crystal & space group & observed & method & result \\
\hline
fluorite CaF2 & - & bulk modulus = 86.4 GPa (fluorite) & r²SCAN & gap slope with pressure 67.0 meV/GPa; theoretical gap slope with log volume -6.01 eV; theoretical least direct gap slope with log volume -6.18 eV; hydrostatic bulk modulus 89.6 GPa \\
LaSbTe & Pnma & LaSbTe (P4/nmm): Debye temperature = 244.5 K (calorimetric, low-temperature C/T against T^2 fit) & r2SCAN+rVV10 & bulk over shear modulus 1.57; longitudinal sound speed 3.88 km/s; transverse sound speed 2.28 km/s; mean sound speed 2.53 km/s; Debye temperature 239 K; minimum lattice thermal conductivity 0.47 W/(m K) \\